With GGA-PBEsol, we obtain for ordered Nb2In0.5Ga0.5C (space group P-6m2) (-2.4% (0001) biaxial strain) a volume of 14.4 Å³ per atom.

Calculations on ordered GeS0.5Te0.5 (space group R3m) (+0.75% (0001) biaxial strain) with GGA-PBEsol yield a volume of 22.6 Å³ per atom.

With r²SCAN, we obtain for V4ZnC2As (space group P-6m2) a volume of 11.8 Å³ per atom.

Calculations on Ni6Cu2SnPb11 (space group Pm) with GGA-PBEsol yield a volume of 21.0 Å³ per atom.

Calculations on CrV2CN2 (space group Fmmm) (+0.5% (001) biaxial strain) with GGA-PBEsol yield a volume of 8.6 Å³ per atom.

With r²SCAN, we obtain for LaCO (space group C2/m) a volume of 17.2 Å³ per atom.

With r²SCAN, we obtain for TiMnO4 (space group P21/c) (+2% biaxial strain in the (001) plane) a volume of 10.1 Å³ per atom.

Experiment gives unstrained Ti2Sn (P63/mmc) a volume of 17.81 Å³/atom (diffraction). Calculations on Ti2Sn (space group P6_3/mmc) (-1.2% (10-10) biaxial strain) with GGA-PBEsol yield a volume of 17.4 Å³ per atom.

Calculations on ordered Hf0.75Ti0.25S0.5Se1.5 (space group C2/m) with r2SCAN+D3(BJ) yield a volume of 23.7 Å³ per atom.

Calculations on Ti2Si (space group Cmcm) with GGA-PBEsol yield a volume of 14.9 Å³ per atom.

In the lab, C12H8AgN5O3 (C2) shows a volume of 11.46 Å³/atom (293 K, diffraction). With r2SCAN+D3(BJ), we obtain for C12H8AgN5O3 (space group C2) a volume of 10.7 Å³ per atom.

Calculations on SrCu2O2 (space group I4_1/amd) with r²SCAN yield a volume of 14.7 Å³ per atom.